First-principles data

Compound	Space group	Case	Functional	Remark	Result	experimental value
rhombohedral La3Se4	R-3m, no. 166	-	SOGGA	doubtful: it includes the strain energy of another functional's geometry	E_f -1.83 eV/atom	La3Se4 (I-43d): formation enthalpy -1340 kJ/mol (298 K)
orthorhombic AlBiSe	Cmc2_1, no. 36	-	PBEsol	-	volume per atom 28.5 A^3/atom	-
tetragonal VNO5	P4/nmm, no. 129	-	HSE06+D3	-	calculated E_g 2.77 eV	-
KYHfTiO6	F-43m	on the lattice of KLaHfTiO6	PBEsol	-	calculated lowest direct bandgap 2.211 eV	-
tetragonal Sc5Pt4Li	P4/mmm, no. 123	(001) biaxial strain, ε = -1.6%	r²SCAN	-	calculated E_g 0.00 eV	-
rhombohedral Ge4TeF6	R3, no. 146	-	rev-vdW-DF2	-	CBM effective mass 0.90 m₀	-
tetragonal TaCo2In	P4/mmm, no. 123	-	HSE06	-	calculated E_g 0.00 eV	-
In4NAs3	Pmm2	-	r²SCAN	-	volume per atom 24.7 A^3/atom	-